Computed values

Task: estimate the DFT (r2SCAN) result for tetragonal Rb$_2$HgSnSe$_4$ [I$\bar{4}$2m, No. 121].
Answer: enthalpy of formation -0.88 eV atom⁻¹

Q: What does Boltzmann equation in r2SCAN give for Sc3IrO6 [R-3]?
A: The fractional contribution of intermode tunnelling to κ$_{ph}$ at T = 300 K from the phonon Boltzmann equation in r2SCAN is 4.79 %, the κ$_L$,max/κ$_L$,min at 300 K (r2SCAN, BTE) is 1.02, the lattice thermal conductivity along the least conductive direction at 300 K (r2SCAN) is 11.5 W/m·K, the r2SCAN BTE mode-averaged phonon linewidth normalized by frequency at 300 K is 1.18 % and the BTE-calculated mean phonon thermal conductivity κ$_{ph}$ at 300 K using the r²SCAN functional is 11.58 W/m·K.

Task: estimate the DFT (r2SCAN) result for orthorhombic SmZnSb$_2$ [C222$_1$, No. 20].
Answer: enthalpy of formation -0.65 eV atom⁻¹

Task: estimate the hybrid DFT (HSE06) result for orthorhombic Sr$_7$HfN$_6$ [Pbcn, No. 60].
Answer: calculated smallest direct gap 2.04 eV

Q: What does DFT (r2SCAN) give for monoclinic Ca$_3$GaN$_3$ [C2/m, No. 12]?
A: The bulk modulus is 97 GPa.

Q: What does DFT (r2SCAN) give for tetragonal Nb$_5$Se$_2$ [I4/mmm, No. 139]?
A: The magnetic moment per atom is 0.00 μ_B/atom.

Q: What does DD-r2SCANH with spin-orbit coupling give for orthorhombic ScInSe$_3$ [Cmc2$_1$, No. 36]?
A: The DD-r2SCANH minimum direct gap minus fundamental gap is 0.50 eV.

Q: What does r2SCAN, without spin-orbit coupling, over all directions give for CdSb2O6 [P-31m]?
A: The electron band mass is 0.27 m_0.

Task: estimate the DFT (r2SCAN) result for tetragonal Sc$_2$BiO [P4/nmm, No. 129].
Answer: second-highest principal plasma energy divided by the highest 1, solar absorption efficiency of a flat surface 60 %, daylight transmittance at a film thickness of 10 nm 27 %, Q$_{LSP}$ (−ε′/ε″) at 633 nm 0.00, spectral reflectance at 633 nm 41 % and reflectance contrast between polarisations at 633 nm 6 points

Task: estimate the r2SCAN with the gap of HSE06, with independent particles result for hexagonal VSe [P6$_3$/mmc, No. 194].
Answer: film extinction coefficient at 365 nm 1.06 and Re(ñ) of the film at 365 nm 3.79

Task: estimate the r2SCAN's bands fitted to HSE06's (with spin-orbit coupling) result for chalcopyrite MgSnP$_2$.
Answer: E$_g$ used (HSE06+SOC) 2.10 eV

Q: What does r2SCAN+U with the gap of HSE06, with independent particles give for monoclinic Ti$_2$VO$_5$ [C2/c, No. 15] (gap: HSE06, wavelength: 193, period: 100, width: 30, height: 200)?
A: The Re(ñ) of the film at 193 nm is 2.19 and the film extinction coefficient at 193 nm is 1.17.

Task: estimate the r2SCAN, from the elastic constants result for orthorhombic ZnIn$_2$SnO$_6$ [Ibca, No. 73].
Answer: compressional wave speed in the polycrystal 6.09 km s⁻¹, shear-wave speed in the polycrystal 3.09 km s⁻¹ and Debye temperature (T$_D$) derived from the elastic tensor 446 K

Q: What does DFT (r2SCAN) give for tetragonal Li$_2$TeO$_4$ [P4$_1$22, No. 91]?
A: The enthalpy of formation is -1.68 eV atom⁻¹.

Task: estimate the DFT (r2SCAN) result for orthorhombic CsPtTl$_4$ [Pmma, No. 51].
Answer: RMS Fermi velocity v$_F$,rms 4.79 10⁵ m/s, plasma energy along the a direction 3.21 eV, b-axis plasma energy ħω_p 3.36 eV and ω$_p$,c 1.66 eV

Q: What does DFT (r2SCAN) give for the monoclinic LiErO$_2$ (011) surface [P2$_1$/c, No. 14]?
A: The γ$_{surf}$ is 0.98 J/m^2.

Q: What does AMSET without the carriers' screening of phonons (r2SCAN's bands fitted to HSE06's, with spin-orbit coupling) give for monoclinic Ag$_2$Ga$_2$SeS$_3$ [C2, No. 5]?
A: The electron mobility at 600 K (AMSET) is 109 cm2/V·s, the (S²σ)_max (n-type, T = 600 K, AMSET) is 4.5 μW/(cm K²), the AMSET thermopower at n = 10¹⁹ cm⁻³ and T = 600 K is -180 uV/K, the peak n-type ZT at 600 K with an assumed lattice thermal conductivity is 0.22, the electron mobility μ$_e$ at 600 K along the second-highest-mobility axis (AMSET) is 107 cm2/V·s and the inverse electron lifetime due to polar phonons in the impurity-free crystal at 600 K is 76.9 per ps.

Q: What does DFT (r2SCAN) give for the monoclinic Y$_2$PdGa (012) surface [P2$_1$/m, No. 11] (remark: perhaps lowered by a distortion)?
A: The γ$_{surf}$ is 1.03 J/m^2.

Task: estimate the DFT (r2SCAN) result for monoclinic Y$_3$Zr$_2$N$_4$ [C2/m, No. 12].
Answer: bulk modulus 161 GPa

Q: What does DFT (PBEsol) give for CuPdS2 [Pmna] (temperature: 300) (remark: without scattering by electrons; metallic, and in good metals electrons carry most of the heat; the lattice part leaves out scattering by electrons, so may be too high)?
A: The largest eigenvalue of the κ$_l$ tensor at 300 K (Peierls–Boltzmann equation, DFT-PBEsol) is 16.35 W/m·K, the average κ$_L$ at 300 K without isotope scattering (PBEsol, phonon BTE) is 14.00 W/m·K, the phonon thermal conductivity in the a direction at 300 K from the BTE with PBEsol force constants is 11.73 W/m·K, the BTE-calculated LTC parallel to the b axis at 300 K using the PBEsol functional is 13.03 W/m·K and the phonon contribution to the thermal conductivity along c at 300 K (Peierls–Boltzmann equation, GGA-PBEsol) is 16.35 W/m·K.

Q: What does DFT (r2SCAN) give for cubic Cu$_7$Ga [Fm$\bar{3}$m, No. 225]?
A: The average interband ε$_2$ from 800 to 2500 nm is 30.2, the mean absorption cross section per unit volume of a small sphere in water at wavelengths from 700 to 1350 nm is 1.4 μm² per μm³ and the mean absorption cross section per unit volume of a small sphere in water at wavelengths from 400 to 700 nm is 24.4 μm² per μm³.

Q: What does r2SCAN+rVV10 give for orthorhombic Hg$_2$ZnSe$_3$ [Imm2, No. 44] (temperature: 300)?
A: The four-phonon scattering fraction for heat-carrying modes at 300 K from the Boltzmann transport equation with r2SCAN is 42.9 % and the r2SCAN BTE mean free path Λ$_{50}$ at 50% thermal conductivity accumulation at 300 K is 6.8 nm.

Task: estimate the DFT (PBEsol) result for the (0001) surface of V2SnC MAX phase [P63/mmc].
Answer: γ$_{surf}$ 1.62 J/m^2

Q: What does DFT (r2SCAN) give for B1 TiC?
A: The line resistivity at 8 nm linewidth and 300 K (square cross-section, r2SCAN with any spin-orbit coupling correction) is 31.8 uOhm cm, the τ$_{Drude}$ (300 K, r2SCAN, SOC-corrected where applicable) is 28.7 fs, the electrical resistivity due to phonon scattering at 77 K in the Ziman approximation, using r2SCAN with any correction for spin-orbit interaction is 0.40 uOhm cm, the r2SCAN plasma energy including any spin-orbit correction is 3.82 eV, the relative increase in electron-phonon resistivity with temperature at 300 K in r²SCAN (spin-orbit correction included, if any) is 0.557 % per K and the ρ$_{max}$/ρ$_{min}$ over directions (r2SCAN, SOC-corrected where applicable) is 1.00.

Task: estimate the r2SCAN+rVV10 result for cubic Ca$_2$Ge.
Answer: magnetic moment per atom 0.00 μ_B/atom

Q: What does DFT (r2SCAN) give for tetragonal Dy$_2$Pd$_2$In [P4/mbm, No. 127]?
A: The intrinsic London penetration depth from r²SCAN, with any correction for spin-orbit coupling is 62 nm, the intrinsic coherence length ξ$_0$ (r²SCAN, SOC-corrected where applicable) is 3855 nm, the λ$_{ep}$⟨(ħω)²⟩ in r²SCAN, including any correction for spin–orbit coupling is 45 meV² and the logarithmically averaged phonon energy ħω_log is 9.4 meV.

Task: estimate the r2SCAN+rVV10 result for tetragonal CaIn$_2$Bi [P4/nmm, No. 129].
Answer: enthalpy of formation -0.41 eV atom⁻¹

Task: estimate the r2SCAN+U+rVV10 result for monoclinic FeIrBr$_6$ [C2, No. 5].
Answer: bulk modulus 21 GPa

Task: estimate the DFT (r2SCAN) result for monoclinic SrNi$_5$P$_2$ [C2/m, No. 12].
Answer: density 6.60 g/cm^3, ΔE vs. competing phases 70 meV per atom, cohesive energy 4.53 eV atom⁻¹ and N(E$_F$) 0.71 per eV per atom

Q: What does DFT (PBEsol) give for Hf3C2O [C2/m]?
A: The magnetic moment per atom is 0.00 μ_B/atom.

Q: What does anisotropic Eliashberg theory in r2SCAN give for α-MgPd$_3$?
A: The superconducting transition temperature from anisotropic Eliashberg theory with the r2SCAN functional is 0.1 K.

When BaZnO2 (P3121) is measured, the volume is 17.00 Å³/atom (diffraction).
Q: What does r2SCAN0 give for trigonal BaZnO$_2$ [P3$_1$21, No. 152]?
A: The V/N is 16.6 Å^3/atom.